Calculated properties

Compound; Symmetry; Case; measured; Method; Remark; Result
MoS2; -; sheet, +0.5% biaxial strain in its plane; -; non-SCC DFTB+LJ (tight binding); -; "ΔE vs. the undeformed cell 1.430 meV atom⁻¹; mean in-plane 2D stress (positive = tensile) 1.432 N/m"
CdZnSe2; P3m1; -; CdZnSe2 (alloy, F-43m): band gap 2.1 eV (experimental value quoted from Adachi's 2009 compilation); HSEsol; -; calculated band gap E_g 1.7 eV
B2AsSb; P-4m2; -1% biaxial strain in the (001) plane; -; WC; -; atomic volume 16 Å^3/atom
Sc2GaAl2Sb5; Cm; Cm chemical order, 50% hetero-pairs; -; PET-OMat-S+D3(BJ) (machine-learned potential); -; atomic volume 31 Å^3/atom
ZrTi6N7; C2/m; -; -; SCAN; doubtful: it includes the strain energy of another functional's geometry; E_f -2.0 eV/atom
tungsten disulphide; -; atomically thin sheet; -; rSCAN; -; vacuum work function 5.9 eV
K2LiVS4; Fddd; -; -; DFT (LDA); -; m_h* (harmonic average over directions) 1.660 m_e
SnPb2S3; I4/mmm; ε = +1.5% along [001], all other strain components zero; -; DFT-PBE; -; "ΔE vs. the undeformed cell 2.159 meV atom⁻¹; uniaxial normal stress (compression negative) 1.688 GPa"
Hg2Zn2S3Se; P3m1; -; -; PBE+D3(BJ); doubtful: it includes the strain energy of another functional's geometry; E_f -0.4 eV/atom
WTiO4; Cmmm; uniaxial strain ∥ [001]: -0.5%; -; DFT-PBE; -; "DOS within ~0.2 eV of E_F 0.627 states/eV per atom; ΔE vs. the undeformed cell 0.228 meV atom⁻¹; uniaxial normal stress (compression negative) -1.425 GPa"
Sn2CGe; Cm; -; -; DFT-PBEsol; -; atomic volume 21 Å^3/atom
Zn6S5Se; P3m1; -; -; DFT-PBE; -; m_h* (harmonic average over directions) 0.422 m_e
InGaAl2N4; Pm; uniaxial strain ∥ [100]: +0.75%; -; DFT-PBEsol; -; "longest N bond length in the first coordination shell 2.159 angstrom; average Poisson strain -0.167 %"
GeSi2N4; Cc; biaxially strained by +1% in the (010) plane, cell otherwise fixed; -; DFT-PBE; -; calculated band gap E_g 2.9 eV
Nb3CrN4; C2/m; -; -; DFT-PBE; "not the ground state; doubtful: it includes the strain energy of another functional's geometry"; E_f -1.0 eV/atom
SnSeO5; Pnma; -; -; DFT-PBE; -; E_f -0.8 eV/atom